{"formula": "GaInP₂", "sg": "P3m1", "measured": "Ga0.5In0.5P (alloy, F-43m): band gap 1.9 eV (298 K, direct, random alloy (disordered Ga/In))", "xc": "r2SCAN meta-GGA", "calculated smallest valence-to-conduction band gap at the same k-point [eV]": 1.020}
{"formula": "wurtzite BP", "sg": "P63mc", "measured": "BP (F-43m): smallest direct gap 4.25 eV (film, photo- and electroreflectance)", "xc": "rSCAN", "calculated smallest valence-to-conduction band gap at the same k-point [eV]": 2.890}
{"formula": "rock-salt strontium sulphide", "case": "+4.5% biaxial strain in the (111) plane, other dimensions held", "measured": "unstrained SrS (NaCl type, Fm-3m): smallest direct gap 4.83 eV (single crystal, 2 K, direct gap at X point)", "xc": "GW (G0W0 from PBE)", "calculated smallest valence-to-conduction band gap at the same k-point [eV]": 4.594}
{"formula": "GaAl₂NP₂", "sg": "P3m1", "case": "-2.25% biaxial strain in the (0001) plane, other dimensions held", "xc": "PBE0", "calculated smallest valence-to-conduction band gap at the same k-point [eV]": 1.569}
{"formula": "NaTaN₂", "sg": "R3̄m", "case": "-0.8% biaxial strain in the (11-20) plane", "xc": "DFT (PBEsol)", "calculated smallest valence-to-conduction band gap at the same k-point [eV]": 1.854}
{"formula": "calcite (calcium carbonate)", "case": "at 20 GPa", "xc": "r2SCAN+rVV10", "calculated smallest valence-to-conduction band gap at the same k-point [eV]": 5.888}
{"formula": "HfO₂ (hafnium dioxide)", "sg": "I4₁/amd", "case": "on the lattice of TiO2", "measured": "unstrained HfO2 (monoclinic, P21/c): smallest direct gap 5.61 eV (powder, 300 K, diffuse reflectance)", "xc": "HSE06 hybrid DFT", "calculated smallest valence-to-conduction band gap at the same k-point [eV]": 6.386}
{"formula": "KZnAs", "sg": "P63/mmc", "xc": "TASK", "calculated smallest valence-to-conduction band gap at the same k-point [eV]": 1.746}
{"formula": "CdAs₂O₆ (cadmium metaarsenate)", "sg": "P3̄1m", "case": "+2.25% uniaxial strain along [0001], other dimensions held", "xc": "DFT (PBEsol)", "calculated smallest valence-to-conduction band gap at the same k-point [eV]": 2.341}
{"formula": "CaAl2Si2-type BaCd2As2", "sg": "P-3m1", "measured": "band gap 0.73 eV (powder, photoluminescence)", "xc": "HSE06@PBE", "calculated smallest valence-to-conduction band gap at the same k-point [eV]": 0.932}
{"formula": "wurtzite zinc telluride", "case": "+0.8% uniaxial strain along [0001]", "measured": "ZnTe (P63mc): band gap 2.3 eV (nanostructure, micro-photoluminescence of single nanowires at room temperature)", "xc": "GLLB-SC", "calculated smallest valence-to-conduction band gap at the same k-point [eV]": 2.102}
{"formula": "MgCdS₂", "sg": "R3m", "xc": "HSE06@PBE", "calculated smallest valence-to-conduction band gap at the same k-point [eV]": 2.894}
{"formula": "zinc-blende CdS", "sg": "F-43m", "case": "at 4 GPa", "measured": "CdS (zincblende, F-43m) at ambient pressure: band gap 2.4 eV (300 K, direct)", "xc": "GW (G0W0 from PBE)", "calculated smallest valence-to-conduction band gap at the same k-point [eV]": 2.081}
{"formula": "NaCl-type calcium monoselenide", "measured": "smallest direct gap 4.9 eV", "xc": "PW91", "calculated smallest valence-to-conduction band gap at the same k-point [eV]": 3.015}
{"formula": "hexagonal Rb3Sb", "sg": "P63/mmc", "measured": "Rb3Sb (β, Fm-3m): band gap 1.0 eV", "xc": "HSE06@PBE", "calculated smallest valence-to-conduction band gap at the same k-point [eV]": 0.805}
{"formula": "Al₂BAs₃", "sg": "P3m1", "xc": "HSE06@PBE", "calculated smallest valence-to-conduction band gap at the same k-point [eV]": 1.143}
{"formula": "Li₂ZrN₂ (lithium zirconium nitride)", "sg": "P3̄m1", "case": "-1% uniaxial strain along [11-20]", "xc": "HSE06@PBE", "calculated smallest valence-to-conduction band gap at the same k-point [eV]": 3.634}
{"formula": "cubic gallium(III) arsenide", "case": "-2.4% uniaxial strain along [110]", "measured": "unstrained GaAs (zincblende, F-43m): band gap 1.42 eV (298 K)", "xc": "HSE06@PBE", "calculated smallest valence-to-conduction band gap at the same k-point [eV]": 1.190}
{"formula": "antifluorite Na2Se", "sg": "Fm-3m", "case": "at 3 GPa", "xc": "DFT (PBEsol)", "calculated smallest valence-to-conduction band gap at the same k-point [eV]": 2.275}
{"formula": "LiCaF3", "sg": "Pm-3m", "xc": "GW (G0W0 from PBE)", "calculated smallest valence-to-conduction band gap at the same k-point [eV]": 10.81}
{"formula": "α-alane (aluminium hydride)", "case": "+1.5% biaxial strain in the (0001) plane", "measured": "unstrained AlH3 (R-3c): optical gap 3.72 eV (powder, UV-vis diffuse reflectance absorption edge)", "xc": "HSE06@PBE", "calculated smallest valence-to-conduction band gap at the same k-point [eV]": 3.709}
{"formula": "MgO", "sg": "Fm-3m", "measured": "band gap 7.77 eV (rocksalt, 300 K)", "xc": "PW91", "calculated smallest valence-to-conduction band gap at the same k-point [eV]": 4.283}
{"formula": "α-quartz silicon dioxide", "sg": "P3₁21", "case": "at 8 GPa", "measured": "SiO2 (P42/mnm) at ambient pressure: optical gap 8.75 eV (single crystal, 290 K, optical absorption threshold)", "xc": "LAK", "calculated smallest valence-to-conduction band gap at the same k-point [eV]": 7.411}
{"formula": "RbN3", "sg": "P4/mmm", "case": "+3% biaxial strain in the (100) plane, other dimensions held", "xc": "DFT (PBEsol)", "calculated smallest valence-to-conduction band gap at the same k-point [eV]": 3.634}